Calculated properties

We ran SevenNet-l3i5 (machine-learned potential) on ScAlO$_3$ (scandium aluminate) (#148) and found that its atomic volume is 10.3 A^3/atom. Measurements on ScAlO3 (Pnma) find a volume of 9.30 Å³/atom (283 K, diffraction).
When a neutral Ga vacancy (V_Ga) in In2GaAlN4 (I-42m) (32-atom cell, chemical potentials of the pure elements) is calculated with DFT (PBE), the E$_f$ is 6.45 eV.
We ran r2SCAN meta-GGA on a (1 0 0) slab of ZnSnN$_2$ (zinc tin nitride) (#29) (thickness t = 11.8 Å) (remark: doubtful: it includes the strain energy of another functional's geometry) and found that its surface energy is 1.33 J m-2.
We ran rVV10 on a sheet of MoO3-II (P21/m) (3 layers) and found that its calculated band gap E$_g$ is 1.81 eV. Measurements on bulk MoO3 (Pnma) find a band gap of 2.9 eV (direct).
We ran DFT-LDA on β-gallium oxide and found that its calculated minimum direct energy gap is 2.138 eV. As measured, Ga2O3 (C2/m) has a smallest direct gap of 4.9 eV (β, ARPES).
When Al$_5$Cu$_4$Ni (#12) is calculated with r2SCAN meta-GGA, the mean density of states in a window of roughly ±0.4 eV centred on E$_F$ is 0.242 states/eV per atom.
We ran PBE+D3(BJ) on the (110) surface of Li (Im-3m) (9.7 Å film) and found that its electron work function is 3.53 eV. Measurements on Li (bcc, Im-3m) find a work function of 2.93 eV (298 K).
When cubic perovskite rubidium zinc fluoride (#221) is calculated with DFT (PBE), the static dielectric constant κ is 8.9.